Simulation summary

When Na₃ZnO₅P [Pna2₁, #33] is calculated with r2SCAN meta-GGA, the calculated smallest direct gap is 3.38 eV.
We ran HSE06 hybrid DFT on Cs₂O₂ [Immm, #71] and found that its calculated smallest direct gap is 3.20 eV.
Experimentally, NiP2 (C2/c) has an optical gap of 0.73 eV (298 K). When NiP2 [Pnma] is calculated with HSE06 hybrid DFT, the calculated smallest direct gap is 0.88 eV.
We ran r2SCAN meta-GGA on K₃SbS₄ [I4̄3m, #217] and found that its calculated smallest direct gap is 2.73 eV.
As measured, CuSbS2 (Pnma) has a smallest direct gap of 1.45 eV (powder, diffuse reflectance), a band gap of 1.5 eV (approximate) and a density of 4.95 g/cm³ (chalcostibite). We ran HSE06 hybrid DFT on chalcostibite CuSbS₂ and found that its calculated smallest direct gap is 1.72 eV, its calculated band gap with SOC is 1.65 eV, its calculated density is 4.92 g/cm³ and its ΔE vs. competing phases is -22 meV per atom.
We ran DFT (PBE) on V₄Al₂O₁₃ [C2, #5] and found that its calculated smallest direct gap is 2.89 eV.
When Pd₅Cl₁₄ [C2/m, #12] is calculated with HSE06 hybrid DFT, the calculated smallest direct gap is 0.91 eV.
When BaLiSb [P6₃/mmc, #194] is calculated with HSEsol, the calculated smallest direct gap is 1.35 eV, the calculated band gap with SOC is 0.95 eV, the calculated density is 4.76 g/cm³ and the ΔE vs. competing phases is -67 meV per atom.
When Mn₂K₃As₂F₁₃ [C2/m, #12] is calculated with r2SCAN+U, the calculated smallest direct gap is 3.68 eV.
When VF4 [P21/c] is calculated with r2SCAN+U+rVV10, the calculated smallest direct gap is 2.15 eV.
As measured, Ag3PS4 (Pmn21) has a band gap of 2.43 eV (powder, diffuse reflectance). We ran r2SCANh on Ag₃PS₄ [I4̄3m, #217] and found that its calculated smallest direct gap is 2.49 eV, its calculated density is 5.11 g/cm³ and its ΔE vs. competing phases is 98 meV per atom.
We ran HSE06 hybrid DFT on ScLiS₂ [I4₁/amd, #141] and found that its calculated smallest direct gap is 2.29 eV.